DFT results

At the PBEsol level, WCu5 [R32] shows a net moment of 0.10 μB per atom.
At the PBEsol level, NiAs-type chromium(II) selenide (remark: not the ground state) shows a net moment of 1.66 μB per atom.
According to PBEsol, CoNiRuW [No. 47] (+3% (001) biaxial strain) has a net moment of 0.14 μB per atom.
At the HSE12s level, Ag2Co3Cu3 [No. 156] (remark: doubtful: the cell isn't fully relaxed) shows a net moment of 0.77 μB per atom.
At the LDA+U level, B2FeO6Tl [No. 148] (constrained to the InFeB2O6 lattice) shows a net moment of 0.50 μB per atom.
At the LDA+SOC level, MgNiO2 [No. 123] shows a net moment of 0.00 μB per atom.
At the PBEsol level, TiAs [P-6m2] (-3% biaxial strain in the (0001) plane, other dimensions held) shows a net moment of 0.33 μB per atom.
According to LDA, NiGa2S4 [C2/m] has a net moment of 0.00 μB per atom.
When BiFeO3 (perovskite) is measured, the saturation moment per atom is 0.01 μB (in a saturating field, 5 K, weak ferromagnetism of canted antiferromagnet, epitaxial film, SQUID magnetometry). According to PBEsol+U, rhombohedral BiFeO3 [R3c] (-1.5% uniaxial strain along [0001]) has a net moment of 0.00 μB per atom.
Experiment gives FePt (L1_0, P4/mmm) a saturation moment per atom of 1.7 μB (approximate value, magnetometry). According to PBEsol+SOC, iron platinum [No. 38] has a net moment of 1.62 μB per atom.
According to r²SCAN+SOC, Co2Sb2TiV [No. 115] has a net moment of 0.17 μB per atom.
Experimentally, unstrained FePd (alloy, Fm-3m) has a saturation moment per atom of 1.685 μB (magnetic induction). At the r2SCAN level, FePd [I41/amd] (-0.5% biaxial strain in the (001) plane) shows a net moment of 1.76 μB per atom.
At the LDA level, MnCu [P4/mmm] shows a net moment of 0.00 μB per atom.
According to PBEsol, ScNb2Mn3 [P4/mmm] has a net moment of 0.20 μB per atom.
According to PBEsol, CaO4Ru [No. 88] (-1% (001) biaxial strain) has a net moment of 0.00 μB per atom.
At the HSE06 level, YFeO3 [R-3c] shows a net moment of 1.00 μB per atom.